DFT results

formula  symmetry  system  method  remark  result  observed
2H-CuGaO2  P63/mmc  -  DFT-PBEsol  without LO-TO splitting  top zone-centre optical mode 749 cm-1  CuGaO2 (rhombohedral delafossite, R-3m): highest zone-centre phonon 729 cm⁻¹ (Raman spectroscopy)
platinum palladium nickel germanide (PtPdNi2Ge4)  Pm, no. 6  -  DFT (LDA)  -  lattice parameter along the a axis 5.439 Å; b 3.524 Å; length of lattice vector c 5.964 Å; calculated density 10.30 g/cm^3; average nearest-neighbor distance 2.369 Å; conventional unit cell angle β 90.19 °  -
Sc3In2N5  R-3m  -1.5% biaxial strain in the (0001) plane  DFT-PBE  -  minimum optical phonon frequency ω_min at the Γ point (imaginary modes negative) 81.84 cm-1  -
CdMgO2  P4/nmm  -  DFT-r2SCAN  -  N(E) within ~0.2 eV of E_F 0.090 states/eV per atom  -
N2SiZn  R3m, no. 160  (0001)-plane biaxial strain: -3%  CHGNet 0.3.0 (machine-learned potential)  -  volume per atom 10.4 A^3/atom  -
Cu3Sn4O12  Im-3  -  DFT-HSE06  -  magnetic moment 0.05 Bohr magnetons per atom  -
GeSi3  Fmm2  -1.5% uniaxial strain along [001]  Tersoff (force field)  -  volume per atom 21.8 A^3/atom  -
rubidium manganese platinum fluoride (RbMnPtF5)  Imma, no. 74  -  PBE+U  -  formation energy from the elements -2.41 eV/atom  -
Ru2B3  P63/mmc  +0.5% biaxial strain in the (0001) plane  DFT-PBEsol  -  lattice parameter along the a axis 2.906 Å; length of lattice vector c 12.72 Å; calculated density 8.373 g/cm^3; average nearest-neighbor distance 2.048 Å; minimum first-shell distance around B 1.853 Å; maximum first-shell bond length around boron 2.184 Å  unstrained Ru2B3 (P63/mmc): a = 2.905, c = 12.816 Å (neutron powder diffraction); unstrained Ru2B3 (hexagonal, P63/mmc): density 8.32 g/cm³ (theoretical density from lattice)
GeZr2O6  C2  -  MACE-MPA-0 (machine-learned potential)  without LO-TO splitting  top zone-centre optical mode 840 cm-1  -
aluminum gallium antimonide (AlGaSb2)  P3m1, no. 156  -  DFT-PBE  -  volume per atom 30.1 A^3/atom  -
ErNi2B2C  I4/mmm  -  DFT-PBEsol  doubtful  N(E) within ~0.2 eV of E_F 1.542 states/eV per atom; spin polarization near the Fermi level -81.78 %  -
O3SiZn  Pnma, no. 62  -  DFT-PBEsol  -  electron band mass 0.31 m_0  -
hafnium zirconium titanium oxide (Hf2ZrTiO8)  Pmm2, no. 25  (001) in-plane biaxial strain of +2%, no out-of-plane cell relaxation  DFT-PBE  -  average nearest-neighbor distance 1.968 Å; minimum first-shell distance around Zr 1.990 Å; maximum first-shell bond length around zirconium 2.124 Å  -
Cs2I6Sn double perovskite  -  [001] axis strained uniaxially by -2%  DFT-r2SCAN  -  calculated direct gap E_g,dir 0.410 eV  -
Fe3CdSn intermetallic  R3m, no. 160  (0001)-plane biaxial strain: -0.75%  DFT-PBE  -  magnetic moment 1.28 Bohr magnetons per atom  -
Pb4SSeTe2  C2/m, no. 12  [100] axis strained uniaxially by -1.5%  GFN1-xTB (tight binding)  -  energy relative to the unstrained structure 0.938 meV atom⁻¹; σ_uniaxial (tensile > 0) -0.713 GPa  -
BiSbSeTe2  Cm  +1% biaxial strain in the (001) plane  PBE+D3(BJ)  -  maximum first-shell bond length around selenium 2.905 Å; strain component in the direction normal to (001) -0.921 %  -
cadmium tin oxide (CdSnO2)  P4mm, no. 99  -  DFT-PBEsol  -  volume per atom 16.9 A^3/atom  -
TiSi2C3  P3m1  -0.75% biaxial strain in the (0001) plane  DFT-PBEsol  -  electron band mass 0.91 m_0  -
α-quartz O2Si  P3221, no. 154  (0001) in-plane biaxial strain of +2%, no out-of-plane cell relaxation  DFT-PBEsol  without LO-TO splitting  top zone-centre optical mode 1148 cm-1  unstrained O2Si (P3221): highest zone-centre phonon 1157 cm⁻¹ (1.5 K, infrared reflectivity fit)
scandium lead tantalum oxide (ScPb2TaO6)  Pmm2, no. 25  [001] axis strained uniaxially by +2%  HSEsol  -  calculated band gap E_g 3.62 eV  -
titanium chromium nitride (TiCrN2)  P3m1, no. 156  -  rSCAN  doubtful: it includes the strain energy of another functional's geometry  formation energy from the elements -1.36 eV/atom  -
INaPb2S6  Fm-3m, no. 225  -  SevenNet-0 (machine-learned potential)  -  minimum optical phonon frequency ω_min at the Γ point (imaginary modes negative) -155.9 cm-1  -